First-principles data

| formula | symmetry | system | experiment | method | remark | result |
|---|---|---|---|---|---|---|
| Mo2W2Te5SSe2 | Cm, no. 8 | (100) plane strained biaxially by +1.2% | - | r2SCAN+rVV10 | - | directional harmonic mean hole mass ⟨1/m_h*⟩⁻¹ 1.135 m₀; E_strain 3.766 meV per atom; mean in-plane normal stress in the tension-positive convention 2.117 GPa |
| CaHfCd6 | P4/mmm | -0.8% uniaxial strain along [100] | - | GGA-PBEsol | - | volume 21.6 Å3/atom |
| Al4P2AsSb | Pmm2 | at 3 GPa | - | GGA-PBE | without LO-TO splitting | top zone-centre optical mode 412 cm^-1 |
| Zr2PbBaO6 | Pmm2, no. 25 | -1.6% uniaxial deformation along [001] | - | GGA-PBEsol | - | maximum distance from Zr to its first-shell neighbors 2.133 Å; mean lateral strain ε_lat 0.425 % |
| TiHfPb2O6 | R3m, no. 160 | - | - | SevenNet-0 (machine-learned potential) | without LO-TO splitting | top zone-centre optical mode 773 cm^-1 |
| Zr2SnCaO6 | P4/mmm, no. 123 | - | - | GGA-PBEsol | - | formation energy from the elements -2.83 eV atom⁻¹ |
| ordered In0.5Al0.5N | P-4m2, no. 115 | - | - | GGA-PBEsol | - | bulk modulus B 166 GPa |
| ZnTe | F-43m, no. 216 | under an applied pressure of 2 GPa | ZnTe (F-43m) at ambient pressure: volume 28.22 Å³/atom (diffraction) | PET-OMat-S+D3(BJ) (machine-learned potential) | - | volume 27.1 Å3/atom |
| Sc4Y3N7 | R-3m, no. 166 | 43% unlike-species pairs, R-3m ordering | - | GGA-PBEsol | - | θ_D from the mean sound velocity 741.4 K |
| V5HfN6 | P-6m2, no. 187 | - | - | GGA-PBEsol | - | volumetric mass density 8.105 g cm⁻³; mean distance to the closest neighbouring atom 2.057 Å; lattice parameter a 2.811 Å; lattice parameter c 15.48 Å; mean distance d_avg of the 6 nearest atoms from the V site 2.052 Å |
| ordered Si0.125Ge0.875 | P-43m, no. 215 | (110) plane strained biaxially by +1% | - | MACE-MPA-0 (machine-learned potential) | - | lowest q = 0 optical phonon frequency ν_opt (minus sign if imaginary) 80.71 cm^-1 |
| HfZr6TiN8 | P2/m | -1.5% uniaxial strain along [010] | - | GGA-PBE | - | electronic density of states near the Fermi level (within about 0.4 eV) 0.331 states/eV per atom |
| HfAgGe | I4/mmm | - | - | GGA-PBE | - | electronic density of states near the Fermi level (within about 0.2 eV) 0.251 states/eV per atom |
| K2WAgBr6 | Fm-3m | - | - | GGA-PBEsol | - | volume 29.5 Å3/atom |
| VTi3O8 | P-4m2, no. 115 | +1.6% uniaxial deformation along [001] | - | GGA-PBE | - | volume 11.6 Å3/atom |
| ordered ZnSe0.5Te0.5 | R3m, no. 160 | under biaxial strain of +2.4% in the (0001) plane, other dimensions fixed | - | Stillinger-Weber (force field) | - | E_strain 15.67 meV per atom; mean in-plane normal stress in the tension-positive convention 3.722 GPa |
| C3Si3N8 | Pm, no. 6 | - | - | HSE06@PBE | - | calculated VBM–CBM gap 3.75 eV |
| PbCdSSe | R3m | - | - | HSE06@PBE | - | calculated lowest direct band-gap energy E_dir 1.414 eV |
| LiPTe2 | R3m, no. 160 | - | - | GGA-PBE | - | volume 30.4 Å3/atom |
| CdSiO3 | R32, no. 155 | - | - | GGA-PBE | doubtful | directional harmonic mean hole mass ⟨1/m_h*⟩⁻¹ 1.275 m₀ |
| CrHfN2 | P-6m2, no. 187 | - | - | SevenNet-0 (machine-learned potential) | - | formation energy from the elements -0.94 eV atom⁻¹ |
| ReMnCa3Se7 | I4mm, no. 107 | - | - | GGA-PBEsol | - | electronic density of states near the Fermi level (within about 0.4 eV) 0.516 states/eV per atom; degree of spin polarisation around E_F -2.53 %; largest on-site spin moment 3.497 μ_B |
| NiLiO6Br | P312, no. 149 | - | - | GGA-PBE | - | volumetric mass density 4.152 g cm⁻³; mean distance to the closest neighbouring atom 1.874 Å; lattice parameter a 4.829 Å; lattice parameter c 4.783 Å |
| ZrHfCN | P2/m, no. 10 | -1.5% uniaxial deformation along [001] | - | GGA-PBEsol | - | electronic density of states near the Fermi level (within about 0.2 eV) 0.250 states/eV per atom; E_strain 4.045 meV per atom; uniaxial stress (+ tensile, − compressive) -6.759 GPa |
| Co3Ru3Ta2 | Pmmm, no. 47 | - | - | PET-OMat-S (machine-learned potential) | - | isotropic shear modulus μ (Hill approximation) 109.3 GPa; Young's modulus E in the Hill approximation 284.9 GPa; Poisson's ratio (Hill) 0.303; polycrystalline longitudinal sound velocity 5.463 km s⁻¹; isotropic aggregate V_S 2.903 km s⁻¹; θ_D from the mean sound velocity 405.9 K |
| PtLi4 | Im-3m | - | - | PET-OMat-S (machine-learned potential) | - | polycrystalline longitudinal sound velocity 3.726 km s⁻¹; isotropic aggregate V_S 1.971 km s⁻¹; θ_D from the mean sound velocity 243.2 K |
| cuprite Cu2O | - | - | band gap 2.0 eV (cuprite) | DFT-LDA | - | calculated VBM–CBM gap 0.68 eV |
| cubic perovskite MgRbF3 | Pm-3m, no. 221 | - | - | GW (G0W0 from PBE) | - | calculated lowest direct band-gap energy E_dir 11.47 eV |
| Sb2Se2Te | R3m, no. 160 | - | - | rev-vdW-DF2 | - | calculated lowest direct band-gap energy E_dir 0.320 eV |
| Ga2AlN3 | I-4m2 | - | - | r2SCAN meta-GGA | - | volume 11.1 Å3/atom |
| corundum-type In2O3 | R-3c | - | optical gap 3.7 eV (corundum (α)) | PBE+D3 | - | calculated VBM–CBM gap 1.13 eV |
| In2GaSbAs2 | P3m1 | -1.6% uniaxial strain along [0001] | - | GGA-PBE | - | electronic density of states near the Fermi level (within about 0.2 eV) 0.067 states/eV per atom |